According to DFT-r2SCAN, Zr3TaC3N (R3m) has a bulk modulus of 264 GPa.

At the r2SCAN+rVV10 level, bismuth indium oxide (BiInO4) (Cmmm) shows a bulk modulus of 162 GPa.

According to DFT-r2SCAN, Ti5Tl (R32) has a bulk modulus of 116 GPa.

At the r2SCAN+U level, lanthanum molybdenum oxide (La2Mo3O12) (C2/c) shows a bulk modulus of 59 GPa.

According to r2SCAN+U, Cu5O2(PO4)2 (P-1) has a bulk modulus of 77 GPa.

According to r2SCAN+rVV10, zirconium tin oxide (ZrSnO3) (R-3) has a bulk modulus of 40 GPa.

According to r2SCAN+U, CaCu6O8 (Fm-3m) has a bulk modulus of 137 GPa.

At the DFT-r2SCAN level, nickel palladium silicide (Ni2PdSi) (Cmcm) shows a bulk modulus of 201 GPa.

According to DFT-r2SCAN, intermetallic LaMg4Zn2 (Pnnm) has a bulk modulus of 48 GPa.

At the r2SCAN+rVV10 level, intermetallic YBeBi (Cmcm) shows a bulk modulus of 37 GPa.

According to DFT-r2SCAN, In3PTe3 (Cc) has a bulk modulus of 35 GPa.

According to DFT-r2SCAN, scandium gallium sulfide (Sc4GaS3) (P6_3/mmc) has a bulk modulus of 96 GPa.

At the DFT-r2SCAN level, β-brass (CuZn) (Pm-3m) shows a bulk modulus of 136 GPa. In experiments on CuZn (Pm-3m), the bulk modulus is 116.2 GPa (from measured elastic constants).

According to DFT-r2SCAN, intermetallic YMgIn (P-62m) has a bulk modulus of 58 GPa.

According to DFT-r2SCAN, yttrium aluminium monoclinic (Y4Al2O9) has a bulk modulus of 143 GPa.

According to DFT-r2SCAN, neodymium nickel germanide (NdNiGe2) (Cmcm) has a bulk modulus of 106 GPa.

According to DFT-r2SCAN, BaAu3Zn2 (P6/mmm) has a bulk modulus of 80 GPa.

At the DFT-PBEsol level, CaNb2O6 (Pbcn) shows a bulk modulus of 101 GPa.

According to r2SCAN+U, CoSn(BO3)2 (R-3) has a bulk modulus of 169 GPa.

At the DFT-r2SCAN level, intermetallic Y3Ni6Zn5 (Immm) shows a bulk modulus of 109 GPa.

According to DFT-r2SCAN, NbPSe (Immm) has a bulk modulus of 133 GPa.

At the DFT-r2SCAN level, magnesium cadmium sulfide (MgCd2S3) (Cmc2_1) shows a bulk modulus of 60 GPa.

According to DFT-r2SCAN, Sr3Si9B36C (R3m) has a bulk modulus of 164 GPa.

According to DFT-PBEsol, hexagonal WSi2 (P6222) has a bulk modulus of 236 GPa. As measured, WSi2 (I4/mmm) has a bulk modulus of 222 GPa.